{"formula": "TiRh2Cu", "sg": "P4/mmm", "xc": "r2SCAN", "E_form [eV atom⁻¹]": -0.58}
{"formula": "Fe5Al2Si", "sg": "I4/mmm", "xc": "r2SCAN", "E_form [eV atom⁻¹]": -0.16}
{"formula": "Cs2GeCl6", "sg": "Fm-3m", "xc": "r2SCAN", "E_form [eV atom⁻¹]": -1.66, "lab value": "formation enthalpy = -1451 kJ/mol, or -1.671 eV/atom (single crystal, 298 K)"}
{"formula": "Sb2Te3", "sg": "P-3m1", "xc": "r2SCAN+rVV10", "E_form [eV atom⁻¹]": -0.13, "lab value": "Sb2Te3 (rhombohedral, R-3m): formation enthalpy = -56.5 kJ/mol (298 K)"}
{"formula": "ScAl3N4", "sg": "Amm2", "xc": "r2SCANh", "E_form [eV atom⁻¹]": -1.59}
{"formula": "Ba3AuIn", "sg": "Fmmm", "xc": "r2SCAN", "E_form [eV atom⁻¹]": -0.57}
{"formula": "Ag2SiS3", "sg": "P2_1/c", "xc": "r2SCAN+D4", "E_form [eV atom⁻¹]": -0.47}
{"formula": "Y2AlTe", "sg": "Cmcm", "xc": "r2SCAN+rVV10", "E_form [eV atom⁻¹]": -1.07}
{"formula": "Ca3As4", "sg": "Fdd2", "xc": "r2SCAN+rVV10", "E_form [eV atom⁻¹]": -1.12}
{"formula": "V2TeO6", "sg": "P4_2/mnm", "xc": "HSE06", "E_form [eV atom⁻¹]": -2.06}
{"formula": "Ho2GaSb4", "sg": "P-4m2", "xc": "r2SCAN+rVV10", "E_form [eV atom⁻¹]": -0.72}
{"formula": "CaAu2", "sg": "Imma", "xc": "r2SCAN", "E_form [eV atom⁻¹]": -0.76}
{"formula": "Ag8V7ReF48", "sg": "R-3", "xc": "r2SCAN", "E_form [eV atom⁻¹]": -2.50}
{"formula": "YNi5Si3", "sg": "Pnma", "xc": "r2SCAN", "E_form [eV atom⁻¹]": -0.71}
{"formula": "GeCl", "sg": "R-3m", "xc": "r2SCAN", "E_form [eV atom⁻¹]": -0.65}
{"formula": "VTe2", "sg": "P-3m1", "xc": "r2SCAN+rVV10", "E_form [eV atom⁻¹]": -0.44}
{"formula": "Zn2Ni3SnO8", "sg": "C2/m", "xc": "r2SCAN", "E_form [eV atom⁻¹]": -1.43}
{"formula": "TiWSi", "sg": "P-62m", "case": "treated as non-magnetic", "xc": "r2SCAN", "E_form [eV atom⁻¹]": -0.49}
{"formula": "Ca16TiSi7O32", "sg": "P1", "xc": "r2SCAN", "E_form [eV atom⁻¹]": -3.31}
{"formula": "HgO2", "sg": "C2/m", "xc": "HSE06", "E_form [eV atom⁻¹]": 0.13}
{"formula": "Zr5Co2", "sg": "C2/c", "xc": "revTPSS", "E_form [eV atom⁻¹]": -0.17}
{"formula": "Li2CoW2O8", "sg": "P-1", "xc": "r2SCAN+U", "E_form [eV atom⁻¹]": -2.19}
{"formula": "Hf2Zr2N3", "sg": "R-3m", "xc": "r2SCAN", "E_form [eV atom⁻¹]": -1.71}
{"formula": "Tb2PtZn", "sg": "Fm-3m", "xc": "r2SCAN", "E_form [eV atom⁻¹]": -0.86}
{"formula": "SiAs2Se4", "sg": "R-3m", "xc": "rev-vdW-DF2", "E_form [eV atom⁻¹]": -0.09}
{"formula": "BaV2O6", "sg": "C222", "xc": "r2SCAN+rVV10", "E_form [eV atom⁻¹]": -2.88, "lab value": "formation enthalpy = -2280 kJ/mol (298 K, thermochemical tables)"}
{"formula": "Mg2B2O5", "sg": "P-1", "xc": "r2SCAN", "E_form [eV atom⁻¹]": -2.85}
{"formula": "Sr2Bi2Te5", "sg": "P-3m1", "xc": "vdW-DF-cx", "E_form [eV atom⁻¹]": -0.88}
{"formula": "Li2Ti2Sb2O", "sg": "I4/mmm", "xc": "r2SCAN+rVV10", "E_form [eV atom⁻¹]": -1.30}
{"formula": "Ba2CuSn3", "sg": "Fmmm", "xc": "r2SCAN", "E_form [eV atom⁻¹]": -0.63}
{"formula": "ordered Mg0.5Zn0.5O", "sg": "Pnma", "xc": "r2SCAN", "E_form [eV atom⁻¹]": -2.09}
{"formula": "K2PdF5", "sg": "Cmcm", "xc": "r2SCAN+rVV10", "E_form [eV atom⁻¹]": -2.35}